tetragonal HfTa2Si2 (P4/mbm) | DFT-r2SCAN | computed E_g: 0.0 eV
monoclinic barium calcium tungstate (Ba2CaWO6) (C2/m), (0 1 0) facet, 11.8 Å film | SG4 | VBM depth below vacuum: 5.0 eV
ordered Hf0.75Ti0.25SSe, Te_S (site 4 of 4) in a sheet, 1 in 12 | DFT-HSE06 | computed largest energy gap near the Fermi level: 1.087 eV | computed energy gap between occupied and unoccupied states: 1.087 eV
monoclinic Sr3Au2In7 (C2/m) | r2SCAN+SOC | DOS within ~0.4 eV of E_F: 0.391 states/eV per atom
La3ScO (R-3m), S substituting for O, 1 in 7 | SG4 | DOS within ~0.4 eV of E_F: 1.124 states/eV per atom
trigonal Hf6In2N (P-3m1) | PET-OMAD-S (machine-learned potential) (remark: without LO-TO splitting) | highest optical phonon frequency at Γ: 521 cm-1
tetragonal Ir4CuAl5 (1 1 0) surface (P4/mmm), 8.4 Å film | HISS | electron work function: 5.2 eV
InGa2PSb2 (Cm), (010) surface, 8.5 Å film | DFT-r2SCAN | computed E_g: 1.1 eV
La3AuGa2 (P4/mmm) | PET-MAD-S 1.6 (machine-learned potential) (remark: without LO-TO splitting) | highest optical phonon frequency at Γ: 130 cm-1
Pd6BBi2 (Fm-3m), (111) surface, 19.3 Å film | DFT-PBEsol | computed E_g: 0.0 eV
tetragonal TiCo3 (1 0 0) surface (I4/mmm), 3.6 Å film | DFT-PBEsol | mean nearest-neighbour (NN) spacing: 2.316 angstrom | separation of the film's two opposite outermost atomic planes: 2.302 angstrom | minimum distance between any two atoms: 2.298 angstrom
rhombohedral Ba6Ni5O15 (R32), neutral V_Ba (8-fold site), 26-atom cell | SOGGA | total magnetic moment per cell: 2 μ_B | maximum site-projected spin moment: 0.995 μ_B
tetragonal BaZnAlSi2 (1 0 0) surface (I-4m2), 4.4 Å film | HSEsol | DOS within ~0.2 eV of E_F: 0.710 states/eV per atom
orthorhombic ordered InSe0.5S0.5 (1 1 0) surface (Pmn2_1), 7.6 Å film | vdW-DF3-opt1 (remark: doubtful: it includes the strain energy of another functional's geometry) | surface energy per unit area: 0.6 J/m²
monoclinic LaCuSTe (P2_1/c) | vdW-DF3-opt1 | mean atomic volume: 23 Å3/atom [expt.: volume 23.46 Å³/atom (153 K, diffraction)]
tetragonal Y2ZnSb4 (P-4m2) | DFT-r2SCAN | lattice parameter a: 4.283 angstrom | cell parameter along the c axis: 10.07 angstrom